| crystal | symmetry | case | measured | functional | remark | result |
|---|---|---|---|---|---|---|
| Fe3CoPt2Ni2 | Pmmm | - | - | r2SCAN meta-GGA | - | density of electronic states g(E) within roughly 0.4 eV on either side of the Fermi level 0.574 states/eV per atom; spin polarization P close to the Fermi level -55.74 %; maximum spin magnetic moment on a single atom 3.208 μB |
| rhombohedral ZnHfO3 | R3c | - | - | HSE06 hybrid DFT | - | enthalpy of formation -2.81 eV per atom |
| tetragonal ordered W0.5Mo0.5Pt2 (110) surface | P4/mmm | t_film = 7.8 Å | - | SCAN+rVV10 | doubtful: it includes the strain energy of another functional's geometry | surface formation energy 3.06 J/m² |
| hexagonal Ni2Mo3O8 | P63mc | - | ordered moment 1.1 μB (hexagonal, polar honeycomb M2Mo3O8 type, single crystal, for Ni, 2 K, single-crystal neutron diffraction) | DFT (PBEsol) | - | maximum spin magnetic moment on a single atom 1.514 μB |
| monoclinic ScHf2ZrN4 | P2/m | neutral scandium monovacancy, 32-atom supercell, referenced to the pure elements | - | PET-MAD-S 1.6 (machine-learned potential) | - | ΔE_f 3.22 eV |
| Y3InO | P63/mmc | neutral In vacancy, 30-atom cell, from the pure elements | - | SevenNet-0 (machine-learned potential) | - | ΔE_f 2.38 eV |
| orthorhombic Sc2Ag2Al | Cmmm | - | - | r2SCAN meta-GGA | - | lattice parameter a 4.426 Å; b lattice parameter 13.93 Å; lattice parameter c 3.138 Å; crystal density 5.710 g cm⁻³; nearest-neighbor distance averaged over all atoms 2.793 Å; shortest interatomic distance d_min 2.696 Å |
| Ni6In2C | Fm-3m | neutral C interstitial, 36-atom cell, from the pure elements | - | DFT (PBEsol) | - | ΔE_f 0.94 eV |